According to r²SCAN+D3, monoclinic calcium metavanadate (CaV₂O₆) (C2/m, #12) has an ε_∞ of 3.88.
As measured, BeBr2 (Ibam) has a = 5.569, b = 10.405, c = 5.543 Å (diffraction, on the paper's own axes). At the r²SCAN0 level, BeBr2 (Ibam) shows a length of lattice vector a of 5.807 Å, a lattice parameter b of 10.826 Å and a lattice parameter c of 5.548 Å.
At the r²SCAN+D3 level, Sm-211 (BaSm₂CuO₅) (remark: in its own antiferromagnetic order; 4f moments left out) shows a net magnetization of 0.00 μB/atom.
Experiment gives Ba3MgSb2O9 (P63/mmc) a static permittivity of 21.5 (ceramic, at 5.1 GHz). According to r2SCAN, hexagonal perovskite Ba₃MgSb₂O₉ has a static k value of 17.2.
When Gd (P63/mmc) is measured, the saturation moment per atom is 7.63 μB (hcp). According to r²SCAN0, hcp gadolinium metal (P6₃/mmc, #194) has a net magnetization of 0.01 μB/atom.
According to revPBE+D3, Rb3Nb2AsSe11 (Cc) has a ΔH_f of -0.69 eV atom⁻¹.
In the lab, Y3Ga5O12 (Ia-3d) shows a static permittivity of 12.6 (garnet). At the revPBE+D3 level, YGG (YGG) shows a static k value of 13.5.
Measurements on In (I4/mmm) find a volume of 26.14 Å³/atom (diffraction). According to LAK, In (I4/mmm) has a volume per atom of 29.1 Å³ per atom.
According to r²SCAN+rVV10, cubic europium hexaboride (EuB₆) (Pm3̄m, #221) has a Eu spin magnetic moment m_s of 6.72 μ_B.
Experiment gives TaAl3 (I4/mmm) a volume of 15.75 Å³/atom (293 K, diffraction). According to LAK, D022 tantalum trialuminide has a volume per atom of 15.9 Å³ per atom.
Experiment gives Fe3C (Pnma) a = 5.09 Å (oP16, on the paper's own axes). At the r²SCAN+D4 level, theta-triiron carbide shows a length of lattice vector a of 5.159 Å, a lattice parameter b of 6.526 Å and a lattice parameter c of 4.531 Å.
As measured, PbCrO4 (P21/c) has a band gap of 2.3 eV. At the PBE0 level, monoclinic lead(II) chromate (PbCrO₄) (P2₁/c, #14) shows a calculated band-gap energy of 3.82 eV.
Experiment gives ThS (Fm-3m) a = 5.68 Å (rock-salt). According to PBEsol, ThS (Fm-3m) has a length of lattice vector a of 5.656 Å.
As measured, CdSb (Pbca) has a = 6.47 Å (300 K, on the paper's own axes). At the HSE06 level, orthorhombic cadmium monoantimonide (CdSb) (Pbca, #61) shows a length of lattice vector a of 6.523 Å, a lattice parameter b of 8.337 Å and a lattice parameter c of 8.647 Å.
In the lab, AlV4S8 (F-43m) shows a = 9.688 Å (single crystal, single-crystal X-ray diffraction). At the optB88-vdW level, cubic AlV₄S₈ (F4̄3m, #216) shows a length of lattice vector a of 9.706 Å.
Measurements on WSi2 (I4/mmm) find a volume of 13.48 Å³/atom (diffraction). At the B3LYP level, tetragonal tungsten silicide (I4/mmm, #139) shows a volume per atom of 13.8 Å³ per atom.